{"formula": "scheelite-type CaMoO4", "sg": "I41/a", "case": "In substituting for Ca, 1 in 4", "xc": "LDA+U", "calculated largest gap near EF [eV]": 2.528, "calculated energy gap between occupied and unoccupied states [eV]": 0.000, "experiment": "undoped CaMoO4 (I41/a): band gap = 3.87 eV (powder, optical band gap)"}
{"formula": "monoclinic ordered Sn₀.₅Si₂.₅N₄", "sg": "No. 6", "xc": "r2SCANh", "calculated largest gap near EF [eV]": 4.374, "calculated energy gap between occupied and unoccupied states [eV]": 4.374}
{"formula": "orthorhombic FeAc₂N₃", "sg": "No. 71", "case": "P substitutional on N (next to 2 Fe), 1 in 18", "xc": "M08-HX", "remark": "doubtful: the moment doesn't fit the electron count, so bands are partly filled on this k-mesh", "calculated largest gap near EF [eV]": 1.411, "calculated energy gap between occupied and unoccupied states [eV]": 0.000, "total spin magnetic moment of the cell [μB]": 1, "largest local magnetic moment (spin contribution) [μB]": 3.660}
{"formula": "trigonal Pt₃SnS₄Se₄", "sg": "No. 164", "case": "neutral Pt-on-S antisite defect (site 1 of 2), 36-atom cell", "xc": "DD-RSH-CAM", "calculated largest gap near EF [eV]": 0.833, "calculated energy gap between occupied and unoccupied states [eV]": 0.833}
{"formula": "triclinic Nb₂Cu₃O₈", "sg": "No. 2", "xc": "BEEF-vdW", "remark": "not the ground state", "calculated largest gap near EF [eV]": 1.399, "calculated energy gap between occupied and unoccupied states [eV]": 0.000, "experiment": "Nb2Cu3O8 (P-1): band gap = 2.5 eV (film, 145 nm, 295 K, UV-vis absorption edge)"}
{"formula": "γ-indium monoselenide", "sg": "No. 160", "case": "Al substitutional on In (site 2 of 2), 12.5% Al", "xc": "TPSSh", "calculated largest gap near EF [eV]": 1.320, "calculated energy gap between occupied and unoccupied states [eV]": 1.320, "experiment": "undoped InSe (γ, R3m): band gap = 1.29 eV"}
{"formula": "monoclinic VHfO₄", "sg": "No. 12", "case": "Sc substitutional on vanadium, 1 in 6", "xc": "B3LYP", "calculated largest gap near EF [eV]": 2.573, "calculated energy gap between occupied and unoccupied states [eV]": 2.573, "total spin magnetic moment of the cell [μB]": 4, "largest local magnetic moment (spin contribution) [μB]": 0.784}
{"formula": "monoclinic ordered Cs₂Cd₀.₅Zn₀.₅Pb", "sg": "No. 12", "xc": "DD-RSH-CAM", "calculated largest gap near EF [eV]": 0.775, "calculated energy gap between occupied and unoccupied states [eV]": 0.775}
{"formula": "cubic RhKCs₂Cl₆", "sg": "No. 225", "case": "neutral Cs-on-K antisite defect, 40-atom cell", "xc": "DD-RSH-CAM", "calculated largest gap near EF [eV]": 6.011, "calculated energy gap between occupied and unoccupied states [eV]": 6.011}
{"formula": "Rb2NiAs2", "sg": "Cmcm", "case": "neutral Rb vacancy (16-fold site), 30-atom cell", "xc": "r2SCAN0", "remark": "doubtful", "calculated largest gap near EF [eV]": 2.115}
{"formula": "monoclinic SrGeN₂", "sg": "No. 14", "case": "neutral O interstitial, 32-atom cell", "xc": "r2SCAN", "calculated largest gap near EF [eV]": 2.948, "calculated energy gap between occupied and unoccupied states [eV]": 2.948}
{"formula": "CdZn3S2Se2", "sg": "Pm", "case": "neutral Zn-on-Cd antisite, 32-atom cell", "xc": "HISS", "calculated largest gap near EF [eV]": 2.844, "calculated energy gap between occupied and unoccupied states [eV]": 2.844}
{"formula": "rhombohedral MnK₄Br₆", "sg": "No. 167", "case": "neutral K-site vacancy (8-fold site), 44-atom cell", "xc": "HSE06", "calculated largest gap near EF [eV]": 4.284, "total spin magnetic moment of the cell [μB]": 19, "largest local magnetic moment (spin contribution) [μB]": 4.588}
{"formula": "monoclinic Ga₄CaO₇", "sg": "No. 15", "case": "Cu substitutional on Ga (site 2 of 2), 1 in 8", "xc": "PBEsol", "remark": "doubtful", "calculated largest gap near EF [eV]": 1.744}
{"formula": "GeTe", "case": "Br substituting for Te (2-fold site) in a sheet, 1 in 16", "xc": "vdW-DF3-opt2", "calculated largest gap near EF [eV]": 0.277, "calculated energy gap between occupied and unoccupied states [eV]": 0.000}
{"formula": "monoclinic TiLu₂MgO₆", "sg": "No. 14", "xc": "HSE06", "calculated largest gap near EF [eV]": 5.092, "calculated energy gap between occupied and unoccupied states [eV]": 5.092}
{"formula": "Pb2ZrTiO6", "sg": "R3m", "case": "Ta substituting for Ti, 1 in 4", "xc": "rev-vdW-DF2", "calculated largest gap near EF [eV]": 2.664, "calculated energy gap between occupied and unoccupied states [eV]": 0.000}
{"formula": "tetragonal ordered In₀.₈Ga₀.₂P", "sg": "No. 82", "xc": "LDA (VWN)", "calculated largest gap near EF [eV]": 0.553, "calculated energy gap between occupied and unoccupied states [eV]": 0.553, "experiment": "In0.8Ga0.2P (alloy, F-43m): band gap = 1.54 eV (single crystal, 300 K, direct, absorption)"}
{"formula": "tetragonal CdBeO₂", "sg": "No. 122", "xc": "HSE06", "calculated largest gap near EF [eV]": 2.925, "calculated energy gap between occupied and unoccupied states [eV]": 2.925}
{"formula": "orthorhombic magnesium silicon nitride", "case": "Se substitutional on N (site 2 of 2), 12.5% Se", "xc": "HLE17", "calculated largest gap near EF [eV]": 1.739, "calculated energy gap between occupied and unoccupied states [eV]": 1.074, "experiment": "undoped MgSiN2 (wurtzite-type superstructure, orthorhombic, Pna21): band gap = 5.6 eV (powder, X-ray absorption and emission spectroscopy)"}
{"formula": "wolframite-type nickel tungstate", "case": "Ru substitutional on Ni, 1 in 4", "xc": "r2SCAN", "remark": "not the ground state", "calculated largest gap near EF [eV]": 1.055, "calculated energy gap between occupied and unoccupied states [eV]": 0.220, "experiment": "undoped NiWO4 (wolframite, P2/c): band gap = 2.97 eV"}
{"formula": "zinc silicate-II", "xc": "HSE06", "calculated largest gap near EF [eV]": 4.736, "calculated energy gap between occupied and unoccupied states [eV]": 4.736, "experiment": "Zn2SiO4 (willemite, R-3): band gap = 5.4 eV"}
{"formula": "TiSi3C4", "sg": "Amm2", "case": "Hf substituting for Ti, 1 in 6", "xc": "r2SCAN", "calculated largest gap near EF [eV]": 1.713, "calculated energy gap between occupied and unoccupied states [eV]": 1.713}
{"formula": "monoclinic HfCaGeO₅", "sg": "No. 15", "case": "Cl substitutional on O (site 1 of 3), 1 in 20", "xc": "HSE06", "calculated largest gap near EF [eV]": 4.814, "calculated energy gap between occupied and unoccupied states [eV]": 0.000}
{"formula": "orthorhombic AgRb₂Br₃", "sg": "No. 62", "case": "Pb substitutional on Ag, 1 in 8", "xc": "RS-DDH", "remark": "doubtful", "calculated largest gap near EF [eV]": 2.814}
{"formula": "triclinic Hg₂Cd₂PbSe₅", "sg": "No. 1", "case": "neutral Cd-site vacancy (site 2 of 2), 30-atom cell", "xc": "EV93", "calculated largest gap near EF [eV]": 0.980, "calculated energy gap between occupied and unoccupied states [eV]": 0.000}
{"formula": "rhombohedral AlIn₂N₃", "sg": "No. 146", "case": "neutral Al-site vacancy (site 1 of 2), 24-atom cell", "xc": "HSE06", "calculated largest gap near EF [eV]": 0.583, "calculated energy gap between occupied and unoccupied states [eV]": 0.583, "total spin magnetic moment of the cell [μB]": 3, "largest local magnetic moment (spin contribution) [μB]": 0.590}
{"formula": "tetragonal ordered In₀.₂Al₀.₈N", "sg": "No. 82", "case": "O substitutional on N (next to 3 Al and 1 In), 1 in 20", "xc": "HSE06", "calculated largest gap near EF [eV]": 3.540, "calculated energy gap between occupied and unoccupied states [eV]": 0.000, "experiment": "In0.2Al0.8N (alloy, P63mc): band gap = 4.24 eV (film, along c, 300 K, spectroscopic ellipsometry)"}
{"formula": "AlB3N4", "sg": "P-43m", "case": "neutral N interstitial, 32-atom cell", "xc": "PBEsol", "calculated largest gap near EF [eV]": 1.494, "calculated energy gap between occupied and unoccupied states [eV]": 0.000}
{"formula": "tetragonal AlGaFe", "sg": "No. 107", "xc": "HSE06", "calculated largest gap near EF [eV]": 0.968, "calculated energy gap between occupied and unoccupied states [eV]": 0.968}
{"formula": "monoclinic CsBC₄N₄", "sg": "No. 15", "case": "neutral B-site vacancy, 40-atom cell", "xc": "HSE06", "calculated largest gap near EF [eV]": 4.988, "calculated energy gap between occupied and unoccupied states [eV]": 1.290, "total spin magnetic moment of the cell [μB]": 1, "largest local magnetic moment (spin contribution) [μB]": 0.095}
{"formula": "orthorhombic CuYO₃", "sg": "No. 62", "case": "neutral O-site vacancy (next to 1 Cu), 40-atom cell", "xc": "HSE06", "remark": "doubtful: a hybrid seldom loses a moment, so this one has probably kept a false state from its start", "calculated largest gap near EF [eV]": 0.745, "calculated energy gap between occupied and unoccupied states [eV]": 0.745, "total spin magnetic moment of the cell [μB]": 0.000, "largest local magnetic moment (spin contribution) [μB]": 0.645}